SevenNet-l3i5 (machine-learned potential) gives orthorhombic Al6N3P2As (Pmm2) a volume of 12.5 Å³/atom. rev-vdW-DF2 gives monoclinic Cu2Sn2Te3 (P2_1/c) (at a pressure of 4 GPa) a volume of 23.3 Å³/atom. r2SCAN gives Mo6IrRh (Pm-3) a volume of 15.3 Å³/atom. PET-OMAD-S (machine-learned potential) predicts that orthorhombic In3As2Sb (Immm) ((001) plane strained biaxially by +2%) has a volume of 24.7 Å³/atom. HSE12 gives monoclinic Ni6Au2SnPb11 (Pm) a volume of 22.0 Å³/atom. PET-MAD-S 1.6 (machine-learned potential) gives InGaAl2Sb4 (P222) a volume of 24.5 Å³/atom. r2SCAN predicts that Nb2W2CN2 (C2) (Imm2 order) has a volume of 11.6 Å³/atom. r2SCAN predicts that monoclinic CoCuAuAgSn4 (Cm) has a volume of 20.1 Å³/atom. r2SCAN gives In5CuSe6S2 (R3m) a volume of 24.6 Å³/atom. PBEsol predicts that Fe5Co2Ni (Cmm2) has a volume of 10.9 Å³/atom. PET-OMat-S+D3(BJ) (machine-learned potential) predicts that monoclinic C2H8N4O3 (P2_1/c) (at a pressure of 1 GPa) has a volume of 8.1 Å³/atom. As measured, C2H8N4O3 (P21/c) at ambient pressure has a volume of 8.65 Å³/atom (293 K, diffraction). PET-OMat-S (machine-learned potential) gives trigonal Ag2Au (P-3m1) a volume of 17.8 Å³/atom. SevenNet-l3i5 (machine-learned potential) gives NaCdF3 (R3c) (+2% uniaxial strain along [11-20]) a volume of 15.1 Å³/atom. r2SCAN predicts that trigonal Ni3PdRu4Bi8 (P-3m1) has a volume of 20.5 Å³/atom. LDA predicts that hexagonal HfPdSb (P-62m) has a volume of 18.6 Å³/atom. rVV10 predicts that triclinic C4H10N4O2 (P-1) (remark: doubtful: the cell isn't fully relaxed) has a volume of 8.3 Å³/atom. In experiments on it, the volume is 8.77 Å³/atom (295 K, diffraction). rev-vdW-DF2 gives tetragonal CHN (I4mm) (at 4 GPa) a volume of 9.9 Å³/atom. TM predicts that Al3N2As (I-4m2) (-0.75% biaxial strain in the (001) plane) has a volume of 13.6 Å³/atom. r2SCAN predicts that tetragonal NaMnAsO4 (I-4) has a volume of 15.7 Å³/atom. In experiments on NaMnAsO4 (Pnma), the volume is 12.76 Å³/atom (diffraction). rigid-ion Morse (force field) gives tetragonal Mg2TiO4 a volume of 11.0 Å³/atom. rev-vdW-DF2 predicts that cubic CO2 (Fm-3m) has a volume of 7.5 Å³/atom. In experiments on CO2 (Pa-3), the volume is 14.82 Å³/atom (150 K, diffraction). rev-vdW-DF2 predicts that NOClF4 (I4cm) (at 2 GPa) has a volume of 13.1 Å³/atom. PBEsol predicts that beta-MoGe2 (I4/mmm) (+1.5% uniaxial strain along [100]) has a volume of 15.0 Å³/atom. In the lab, unstrained MoGe2 (Pnma) shows a volume of 15.65 Å³/atom (diffraction). r2SCAN predicts that orthorhombic Ba2SO (Pnnm) has a volume of 27.4 Å³/atom. PBEsol gives monoclinic BaMg2Si2O7 (C2/c) ((001) plane strained biaxially by +1.5%) a volume of 13.3 Å³/atom. As measured, unstrained BaMg2Si2O7 (C2/c) has a volume of 13.19 Å³/atom (diffraction). PBEsol gives cubic CuHf (Pm-3m) (remark: doubtful) a volume of 16.3 Å³/atom. PET-OMAD-S (machine-learned potential) predicts that rhombohedral AlGa3P2As2 (R3m) has a volume of 21.4 Å³/atom. PBEsol predicts that rhombohedral La2Co3Ga (R-3m) has a volume of 16.5 Å³/atom. PBEsol predicts that Ba2SiS4 (Ama2) has a volume of 27.4 Å³/atom. r2SCAN predicts that Mg2Be2ZnTe5 (R3m) has a volume of 23.0 Å³/atom. HSE06 predicts that NaLa2TaO6 (P21/c) has a volume of 13.9 Å³/atom. EAM (force field) gives orthorhombic TiCo2PtAl2 (Amm2) (remark: doubtful: it relaxed to a cell whose proportions differ from the given one's by over 8%) a volume of 14.4 Å³/atom.